According to DFT-r2SCAN, trigonal In2CuAg2Ni (No. 156) (-3% biaxial strain in the (0001) plane) has an average volume per atom of 16.0 Å^3/atom.

At the DFT-r2SCAN level, MgVIr4Ga2 (P4/mmm) shows an average volume per atom of 14.0 Å^3/atom.

Experiment gives GaPd2 (Pnma) a volume of 14.43 Å³/atom (295 K, diffraction). At the r2SCAN+SOC level, monoclinic GaPd2 (No. 12) shows an average volume per atom of 14.7 Å^3/atom.

According to DFT-r2SCAN, MgZnSiAl2 (I4mm) (+1% uniaxial strain along [110]) has an average volume per atom of 17.6 Å^3/atom.

According to DFT-r2SCAN, trigonal Al2GaN2As (No. 156) (-0.75% biaxial strain in the (10-10) plane) has an average volume per atom of 13.8 Å^3/atom.

According to DFT-r2SCAN, orthorhombic AgCu3Zr2Si4 (No. 21) has an average volume per atom of 14.9 Å^3/atom.

At the DFT-r2SCAN level, CaPb2Te3 (Immm) shows an average volume per atom of 34.3 Å^3/atom.

Measurements on C16H12O2 (P21/c) find a volume of 9.68 Å³/atom (296 K, diffraction). According to r2SCAN+D3(BJ), monoclinic C16H12O2 (No. 14) (remark: doubtful: the cell isn't fully relaxed) has an average volume per atom of 9.6 Å^3/atom.

According to DFT-r2SCAN, Sr2ZrO2Se2 (I4/mmm) has an average volume per atom of 20.6 Å^3/atom.

According to DFT-PBEsol, orthorhombic Ni5Co6Ir (No. 65) (+1.5% uniaxial strain along [001]) has an average volume per atom of 10.8 Å^3/atom.

At the BLYP level, trigonal HgCd2Mg3Se6 (No. 156) shows an average volume per atom of 30.0 Å^3/atom.

At the DFT-PBEsol level, Sn2Cd3Se3Te2 (R-3m) shows an average volume per atom of 25.8 Å^3/atom.

In the lab, PdTi (Pm-3m) at ambient pressure shows a volume of 16.08 Å³/atom (diffraction). According to MEAM (force field), B2 PdTi (No. 221) (at 7.5 GPa) has an average volume per atom of 14.9 Å^3/atom.

At the DFT-PBEsol level, orthorhombic AuNb4 (No. 69) (-2.4% uniaxial strain along [001]) shows an average volume per atom of 17.2 Å^3/atom.

At the DFT-PBEsol level, rhombohedral Ga7N2P3As2 (No. 160) shows an average volume per atom of 18.2 Å^3/atom.

At the DFT (LDA) level, Ba2BiTaO6 (C2/m) (+0.75% uniaxial strain along [001]) shows an average volume per atom of 15.2 Å^3/atom.